DFT results

Calculations on GaBNSb (space group Cmm2) with rVV10 yield an average volume per atom of 18.8 A^3/atom.
With HSE06+D3(BJ), we obtain for C₁₀H₄Bi₂S₂ (space group P2₁/c) (biaxially strained by +2% in the (001) plane) an average volume per atom of 14.1 A^3/atom.
Calculations on Pb2SeS3 (space group Pmc21) with PET-MAD-S 1.6 (machine-learned potential) yield an average volume per atom of 24.8 A^3/atom.
With rev-vdW-DF2, we obtain for HfPt₂S₂Se₄ (space group P3m1) (biaxially strained by -2.4% in the (0001) plane) an average volume per atom of 21.4 A^3/atom.
With DFT (PBEsol), we obtain for Al5Ga3N8 (space group C222) (+0.75% uniaxial strain along [100]) an average volume per atom of 8.8 A^3/atom.
With rVV10, we obtain for C26H16Te2 (space group P21/c) an average volume per atom of 10.8 A^3/atom.
With DFT (PBEsol), we obtain for InGaCdO4 (space group R3m) an average volume per atom of 12.8 A^3/atom.
With r2SCAN+D3(BJ)-ATM, we obtain for ferroelectric thiourea (CH₄N₂S) (at 1 GPa) an average volume per atom of 9.9 A^3/atom.
Measurements on Li2Se (Fm-3m) find a volume of 18.05 Å³/atom (diffraction). Calculations on Li₂Se (space group Pn-3m) with PET-OMAD-S (machine-learned potential) yield an average volume per atom of 26.9 A^3/atom.
Experiment gives C6F6 (I41/a) a volume of 12.62 Å³/atom (125 K, diffraction). Calculations on C₆F₆ (space group P2₁/c) with PET-OMat-S+D3(BJ) (machine-learned potential) yield an average volume per atom of 13.1 A^3/atom.
As measured, Ni3Sn (Fm-3m) has a volume of 13.37 Å³/atom (diffraction). Calculations on Ni₃Sn (space group Fm-3m) with r2SCAN-L yield an average volume per atom of 12.8 A^3/atom.
Calculations on AgBGeO₄ (space group I-4) with MACE-MPA-0+D3(BJ) (machine-learned potential) yield an average volume per atom of 12.2 A^3/atom.
In the lab, HfSiO4 (I41/amd) shows a volume of 10.73 Å³/atom (diffraction). Calculations on zircon-type HfSiO₄ with DFT (r2SCAN) yield an average volume per atom of 10.7 A^3/atom.
With PET-MAD-S 1.6 (machine-learned potential), we obtain for Ga₃PAsSb (space group P3m1) (+2% [0001] uniaxial strain) an average volume per atom of 24.2 A^3/atom.
Calculations on TiZrCN (space group P4mm) with optB86b-vdW yield an average volume per atom of 11.3 A^3/atom.
With DFT (PBEsol), we obtain for Ba₂IrCuAl₄ (space group Amm2) (biaxially strained by -2.4% in the (100) plane) an average volume per atom of 22.3 A^3/atom.
Calculations on MgSiB4 (space group P6/mmm) with mBEEF yield an average volume per atom of 8.9 A^3/atom.
Calculations on FeSi-type CrGe (biaxially strained by -1% in the (001) plane) with MACE-MPA-0 (machine-learned potential) yield an average volume per atom of 13.6 A^3/atom.
Measurements on C6H6N2OS2 (P21) at ambient pressure find a volume of 11.79 Å³/atom (203 K, diffraction). Calculations on C₆H₆N₂OS₂ (space group P2₁) (at 1 GPa) with vdW-DF2 yield an average volume per atom of 11.2 A^3/atom.
Experimentally, Ti (P63/mmc) has a volume of 17.64 Å³/atom (diffraction). Calculations on face-centered cubic Ti with GFN1-xTB (tight binding) yield an average volume per atom of 18.4 A^3/atom.
With DFT (PBEsol), we obtain for Cs₂TeO₄ (space group I4/mmm) an average volume per atom of 18.0 A^3/atom.
Calculations on Na₂LiCu₃C₆ (space group R32) with DFT (PBEsol) yield an average volume per atom of 18.4 A^3/atom.
Calculations on SnCd₄Se₄Te (space group R3m) (biaxially strained by +2.4% in the (0001) plane) with PET-MAD-S 1.6 (machine-learned potential) yield an average volume per atom of 25.4 A^3/atom.
With MACE-MPA-0 (machine-learned potential), we obtain for B2 RhAl (biaxially strained by -1.5% in the (001) plane) an average volume per atom of 13.3 A^3/atom.